Simulation summary

antifluorite Li2S [Fm-3m], (110) surface, 8.1 Å film by WC → ionization potential 5.50 eV
NaBiF6 [Fm-3m], (001) surface, 13.0 Å film by HSE06@PBE → electron affinity 6.53 eV
CdSnI3Br [Cm] by DFT (LDA) (remark: doubtful: it includes the strain energy of another functional's geometry) → formation energy -0.89 eV per atom
ordered In0.5Ga0.5S [P-3m1, trigonal], sheet, thickness of 3 layers by PBEsol+D3 (remark: doubtful) → ionization potential 5.56 eV
β-Zr2N2S, (11-20) face, 5.4 Å thick layer by DFT (r2SCAN) → ionization potential 6.44 eV
tantalum niobium vanadium oxide TaNbV2O10 [Pm, monoclinic] by DFT (PBEsol) (remark: doubtful: it relaxed to a cell whose proportions differ from the given one's by over 8%) → mean electron effective mass 1.41 electron masses
InGa2N3 [I-4m2], neutral N interstitial, under +2% of biaxial strain in the (001) plane (on the ordered crystal's own axes), 30-atom cell by DFT (PBEsol) → largest shift of a host atom 0.644 Å
ordered MnS0.5Se0.5 [R-3m, rhombohedral], I-for-Se substitution (ISe), 1 in every 7 substituted by optB88-vdW+U (remark: doubtful) → net spin moment of the cell 0.014 μB, largest spin moment on one atom 4.457 μB
hafnium zirconium titanium oxide HfZrTi2O8 [Cmm2, orthorhombic], vanadium-for-Ti substitution (site 1 of 2), 12.5% V doping by DFT (r2SCAN) → net spin moment of the cell 1 μB, largest spin moment on one atom 0.805 μB
indium aluminum carbide InAl3C3 [P-6m2, hexagonal], Pb-for-In substitution (PbIn), 1 in every 4 substituted by DFT (LDA) → lattice constant a 3.375 Å, lattice constant c 9.404 Å, mean distance from the doped site to its 2 nearest neighbours 2.138 Å, change in volume per atom 0.420 %
Ga5PAs4 [R3m], (11-20) surface, 4.0 Å film by LAK → calculated band gap 1.95 eV [expt.: bulk Ga5PAs4 (alloy, F-43m): band gap = 1.62 eV (300 K)]
Si5C3Ge2 [C2] by DFT (PBE) → calculated band gap 0.52 eV